Calculated properties

r²SCAN predicts that WBC (P2/c, monoclinic) (periodic 2/2 multilayer) has a density of 12.74 g/cm³, a mean nearest-neighbour (NN) spacing of 1.849 Å, a unit cell dimension a of 4.250 Å, a cell parameter along the b axis of 5.642 Å, a cell parameter along the c axis of 4.844 Å and a β angle of the conventional unit cell of 112.0 deg. r²SCAN gives BiTa2Zr4Sb (P4/mmm, tetragonal) (periodic 1/1 multilayer) a density of 10.22 g/cm³, a mean nearest-neighbour (NN) spacing of 3.037 Å, a unit cell dimension a of 3.665 Å, a cell parameter along the c axis of 12.79 Å, an average bond length from Sb to its 10 closest atoms of 3.060 Å and an average bond length from Bi to its 10 closest atoms of 3.117 Å. r²SCAN gives inverse Heusler Fe2CoSi (F-43m) a density of 7.651 g/cm³, a mean nearest-neighbour (NN) spacing of 2.410 Å, a unit cell dimension a of 5.567 Å and an average bond length from Si to its 8 closest atoms of 2.410 Å. Experimentally, Fe2CoSi (F-43m) has a = 5.64 Å (polycrystal, 295 K, powder X-ray diffraction). r²SCAN gives ordered Hf0.25Ti0.25Zr0.5TaGe (P4mm, tetragonal) (periodic 2/2 multilayer) a density of 10.84 g/cm³, a mean nearest-neighbour (NN) spacing of 2.745 Å, a unit cell dimension a of 3.854 Å, a cell parameter along the c axis of 29.36 Å, an average bond length from Hf to its 5 closest atoms of 2.792 Å and an average bond length from Ti to its 5 closest atoms of 2.769 Å. r²SCAN gives PtIrCaSiGe (Pmm2, orthorhombic) (periodic 1/1 multilayer) a density of 9.947 g/cm³, a mean nearest-neighbour (NN) spacing of 2.588 Å, a unit cell dimension a of 4.149 Å, a cell parameter along the b axis of 4.154 Å, a cell parameter along the c axis of 10.23 Å and an average bond length from Si to its 4 closest atoms of 2.437 Å. r²SCAN predicts that Mg2LiY (P4/mmm) (4 + 4 superlattice) has a density of 2.463 g/cm³, a mean nearest-neighbour (NN) spacing of 3.132 Å, a unit cell dimension a of 3.620 Å, a cell parameter along the c axis of 29.73 Å, an average bond length from Y to its 8 closest atoms of 3.300 Å and an average bond length from Li to its 8 closest atoms of 3.037 Å. HSE06+D3 gives PNBrCl (Cm, monoclinic) (periodic 2/2 multilayer) a density of 2.470 g/cm³, a mean nearest-neighbour (NN) spacing of 1.824 Å, a unit cell dimension a of 7.069 Å, a cell parameter along the b axis of 12.41 Å, a cell parameter along the c axis of 9.832 Å and a β angle of the conventional unit cell of 90.14 deg. r²SCAN predicts that Sr2Au3Al4As (P-4m2) has a density of 7.383 g/cm³, a mean nearest-neighbour (NN) spacing of 2.751 Å, a unit cell dimension a of 4.531 Å, a cell parameter along the c axis of 10.40 Å and an average bond length from Sr to its 18 closest atoms of 3.501 Å. r²SCAN predicts that ordered Cr5Sn0.5Ge0.5 (Cmmm, orthorhombic) (periodic 1/1 multilayer) has a density of 8.103 g/cm³, a mean nearest-neighbour (NN) spacing of 2.425 Å, a unit cell dimension a of 4.044 Å, a cell parameter along the b axis of 8.835 Å, a cell parameter along the c axis of 8.160 Å and an average bond length from Sn to its 14 closest atoms of 2.717 Å. HSE06 predicts that Zn2SiGeP2Sb2 (P1) (3 + 3 superlattice) has a density of 4.762 g/cm³, a mean nearest-neighbour (NN) spacing of 2.395 Å, a unit cell dimension a of 5.776 Å, a cell parameter along the b axis of 5.778 Å, a cell parameter along the c axis of 17.24 Å and an average bond length from Si to its 4 closest atoms of 2.425 Å. r²SCAN gives AuZn3 (I4/mmm) a density of 11.02 g/cm³, a mean nearest-neighbour (NN) spacing of 2.745 Å, a unit cell dimension a of 3.931 Å, a cell parameter along the c axis of 7.667 Å and an average bond length from Zn to its 12 closest atoms of 2.757 Å. GGA-PBEsol gives CoIr2MgC (P4/mmm, tetragonal) a density of 12.95 g/cm³, a mean nearest-neighbour (NN) spacing of 2.116 Å, a unit cell dimension a of 4.031 Å, a cell parameter along the c axis of 3.786 Å and an average bond length from Ir to its 2 closest atoms of 2.015 Å. r²SCAN gives FeRuN4 (P2/m) (1 + 1 superlattice) a density of 7.098 g/cm³, a mean nearest-neighbour (NN) spacing of 1.550 Å, a unit cell dimension a of 3.944 Å, a cell parameter along the b axis of 2.656 Å, a cell parameter along the c axis of 4.756 Å and a β angle of the conventional unit cell of 90.86 deg. r²SCAN gives LuScMn2Ru2Si2Ge2 (P2) (2 + 2 superlattice) a density of 7.558 g/cm³, a mean nearest-neighbour (NN) spacing of 2.520 Å, a unit cell dimension a of 5.556 Å, a cell parameter along the b axis of 11.14 Å, a cell parameter along the c axis of 5.900 Å and a β angle of the conventional unit cell of 118.1 deg. GGA-PBEsol gives ZnNi4Ta (F-43m, cubic) a density of 11.20 g/cm³, a mean nearest-neighbour (NN) spacing of 2.459 Å, a unit cell dimension a of 6.584 Å and an average bond length from Ni to its 6 closest atoms of 2.328 Å. r²SCAN gives Ga2GeTe (R-3m) a density of 6.434 g/cm³, a mean nearest-neighbour (NN) spacing of 2.743 Å, a unit cell dimension a of 3.945 Å, a cell parameter along the c axis of 19.52 Å and an average bond length from Ga to its 6 closest atoms of 2.804 Å. r²SCAN gives FeMoV3Ti3 (R3, rhombohedral) (periodic 1/1 multilayer) a density of 6.465 g/cm³, a mean nearest-neighbour (NN) spacing of 2.413 Å, a unit cell dimension a of 7.100 Å, a cell parameter along the c axis of 7.910 Å, an average bond length from V to its 14 closest atoms of 2.827 Å and an average bond length from Ti to its 14 closest atoms of 2.842 Å. r²SCAN predicts that ordered Zr0.5Ti0.5Ge2 (F222, orthorhombic) (periodic 1/1 multilayer) has a density of 6.978 g/cm³, a mean nearest-neighbour (NN) spacing of 2.684 Å, a unit cell dimension a of 5.168 Å, a cell parameter along the b axis of 8.826 Å, a cell parameter along the c axis of 8.965 Å and an average bond length from Ti to its 10 closest atoms of 2.855 Å. r²SCAN gives IrNbSi (Pnma, orthorhombic) a density of 11.72 g/cm³, a mean nearest-neighbour (NN) spacing of 2.493 Å, a unit cell dimension a of 6.436 Å, a cell parameter along the b axis of 3.788 Å, a cell parameter along the c axis of 7.282 Å and an average bond length from Ir to its 4 closest atoms of 2.416 Å. Experiment gives it a = 6.413, b = 3.795, c = 7.277 Å (diffraction, on the paper's own axes). HSE06 gives Mg2GeSiN4 (I-4) a density of 3.852 g/cm³, a mean nearest-neighbour (NN) spacing of 1.848 Å, a unit cell dimension a of 4.632 Å, a cell parameter along the c axis of 8.254 Å and an average bond length from Mg to its 4 closest atoms of 2.087 Å. r²SCAN gives ordered CaRhSi0.5Ge0.5N (P4mm, tetragonal) (periodic 1/1 multilayer) a density of 5.359 g/cm³, a mean nearest-neighbour (NN) spacing of 2.030 Å, a unit cell dimension a of 3.891 Å, a cell parameter along the c axis of 8.487 Å, a mean nearest-neighbour distance of Si of 1.679 Å and a mean nearest-neighbour distance of Ge of 1.796 Å. r²SCAN gives In2Ag3Au3Sb2 (P21/m) (2 + 2 superlattice) a density of 10.79 g/cm³, a mean nearest-neighbour (NN) spacing of 2.833 Å, a unit cell dimension a of 7.571 Å, a cell parameter along the b axis of 5.817 Å, a cell parameter along the c axis of 9.698 Å and a β angle of the conventional unit cell of 90.45 deg. r²SCAN gives Ni3PdGe2 (P4mm, tetragonal) a density of 9.195 g/cm³, a mean nearest-neighbour (NN) spacing of 2.359 Å, a unit cell dimension a of 3.556 Å, a cell parameter along the c axis of 6.110 Å and an average bond length from Pd to its 9 closest atoms of 2.679 Å. r²SCAN predicts that IrCoZr4 (I422, tetragonal) has a density of 8.761 g/cm³, a mean nearest-neighbour (NN) spacing of 2.764 Å, a unit cell dimension a of 6.423 Å, a cell parameter along the c axis of 5.661 Å and an average bond length from Ir to its 10 closest atoms of 2.777 Å.